{"formula": "ZrSe₂", "sg": "R3̄m", "case": "freestanding sheet, 4 layers", "experiment": "ZrSe2 (P-3m1): ionisation energy 6.12 eV (single crystal, (001) face, photoemission)", "xc": "DFT (LDA)", "ionization potential (IP) [eV]": 5.79}